Calculated properties

When Ge₃Si₂C (space group P3m1) is calculated with MACE-MPA-0 (machine-learned potential), the atomic volume is 18.4 Å³/atom. We ran r²SCAN+D3(BJ) on iron platinum selenide (FePtSe) (space group P3̄m1) (keeping the FeNiSe lattice) and found that its density of states within about 0.2 eV of the Fermi energy is 0.468 states/eV per atom, its spin polarization ratio near the Fermi energy is 12.07 % and its largest single-site spin moment (m_max) is 2.935 μB. When Ga5InN6 (space group Pmm2) is calculated with DFT-r2SCAN, the incompressibility is 184 GPa. When the W-Ru-Co compound W₂Ru₅Co (space group Amm2) is calculated with DFT-PBEsol, the lowest optical phonon frequency at Γ (imaginary shown as negative) is 99.17 1/cm. We ran rSCAN on barium titanium oxide (Ba₃Ti₂O₇) (space group Imm2) (biaxially strained by -2% in the (010) plane) (remark: doubtful) and found that its directionally averaged hole effective mass (harmonic mean) is 1.382 m_e. We ran DFT-HSE06 on the Mn-Pt-Zn compound MnPt₄Zn (space group P4/mmm) (remark: not the ground state) and found that its density of states within about 0.2 eV of the Fermi energy is 0.321 states/eV per atom, its spin polarization ratio near the Fermi energy is -0.88 %, its polycrystalline shear modulus in the Voigt-Reuss-Hill approximation is 77.91 GPa, its Young's modulus (Voigt–Reuss–Hill average) is 207.5 GPa, its C11 is 379.3 GPa and its C12 is 82.77 GPa. When potassium silver gold sulfide (K₂AgAuS₂) (space group C2/m) is calculated with EV93, the mean high-frequency relative permittivity is 4.195 and the isotropically averaged refractive index n(λ → ∞) is 2.048. When lead mercury telluride (Pb₃HgTe₄) (space group P4̄3m) is calculated with DFT-HSE06 (remark: doubtful: so small a gap may close between the k-points), the theoretical energy band gap is 0.06 eV. When Re₂Nb₂STe₇ (space group P3m1) is calculated with DFT-PBEsol, the density of states within about 0.4 eV of the Fermi energy is 0.775 states/eV per atom and the largest single-site spin moment (m_max) is 0.306 μB. We ran DFT-PBEsol on copper bismuth oxide (CuBiO₂) (space group P2₁/m) (biaxially strained by -0.75% in the (001) plane) (remark: without LO-TO splitting) and found that its highest phonon wavenumber at q = 0 (without LO–TO splitting) is 641 1/cm. We ran LAK on the Y-Ti-Nb-Ir compound YTiNbIr₂ (space group I4̄m2) and found that its density of states within about 0.2 eV of the Fermi energy is 0.637 states/eV per atom. When SnSiO₄ (space group Pmma) is calculated with DFT-r2SCAN, the atomic volume is 22.1 Å³/atom. When Fe7Si2O12 (space group C2/c) is calculated with DFT-r2SCAN, the atomic volume is 10.1 Å³/atom. We ran MACE-MPA-0 (machine-learned potential) on the Nb-Ag compound NbAg₂ (space group Immm) and found that its atomic volume is 17.6 Å³/atom. We ran r²SCAN+rVV10 on Ir₂TeSeF₂ (space group P3m1) (P3m1 ordering, 50% unlike pairs) and found that its theoretical energy band gap is 1.00 eV. When orthorhombic Cu₃Ge (-2% strain applied along the [100] axis) is calculated with PET-MAD-S 1.6 (machine-learned potential), the energy difference ΔE with respect to the unstrained lattice is 2.233 meV per atom and the applied uniaxial stress (σ > 0 for tension) is -2.907 GPa. When HgMn3Se3Te (space group P3m1) is calculated with WC (remark: not the ground state), the magnetic moment is 1.87 μB/atom. We ran GFN1-xTB (tight binding) on indium gallium arsenide (In₂Ga₃As₅) (space group Imm2) and found that its atomic volume is 24.6 Å³/atom. In the lab, In (I4/mmm) shows a volume of 26.14 Å³/atom (diffraction). When In (space group I4/mmm) is calculated with DFT-PBEsol, the atomic volume is 25.2 Å³/atom. We ran HSE06+D3 on CO2 (space group Pbcn) (at 1.5 GPa) and found that its CBM effective mass is 0.71 m_e. When NaZnI3 (space group C2/m) is calculated with GW (G0W0 from r²SCAN), the theoretical energy band gap is 4.41 eV. We ran DFT-r2SCAN on Nb4Pt3Rh (space group Pmmm) and found that its theoretical energy band gap is 0.00 eV. We ran revTPSS on Cu₂K₄AsSb (space group Amm2) (-3% [100] uniaxial strain, lateral dimensions fixed) and found that its CBM effective mass is 0.38 m_e. When PdCaPO₆ (space group P312) is calculated with SevenNet-0 (machine-learned potential), the lowest optical phonon frequency at Γ (imaginary shown as negative) is 139.6 1/cm. When potassium copper carbide (KCuC₂) (space group P4/mmm) is calculated with DFT (LDA) (remark: doubtful: it includes the strain energy of another functional's geometry), the formation energy is 0.44 eV atom⁻¹. When Ni10SnSiSe4 (space group Cmmm) (-1.6% uniaxial strain along [001]) is calculated with r²SCAN+rVV10, the atomic volume is 14.5 Å³/atom. Experiment gives GaAs0.75Sb0.25 (alloy, F-43m) a band gap of 1.08 eV (film, 300 K, photoemission). When Ga₄SbAs₃ (space group Cm) is calculated with DFT-HSE06, the theoretical energy band gap is 0.52 eV. When gallium bismuth sulfide (GaBiS₂) (space group C2/c) is calculated with MACE-MPA-0 (machine-learned potential) (remark: doubtful: this method may have relaxed the cell to another structure than the given one), the incompressibility is 73 GPa. We ran DFT-HSE06 on BaFeIrO6 (space group P312) (at 1.5 GPa) (remark: doubtful) and found that its largest single-site spin moment (m_max) is 2.724 μB. When AgGaSe2O8 (space group C2/m) (+3.6% uniaxial strain along [001], other dimensions held) is calculated with DFT-PBEsol (remark: doubtful), the directionally averaged hole effective mass (harmonic mean) is 3.351 m_e. When lead strontium telluride (Pb₄SrTe₅) (space group R3̄m) is calculated with PET-MAD-S 1.6 (machine-learned potential), the lowest optical phonon frequency at Γ (imaginary shown as negative) is 27.54 1/cm. We ran DFT-PBEsol on Al₂Ag₂S₃Te (space group C2) and found that its lowest optical phonon frequency at Γ (imaginary shown as negative) is 25.16 1/cm.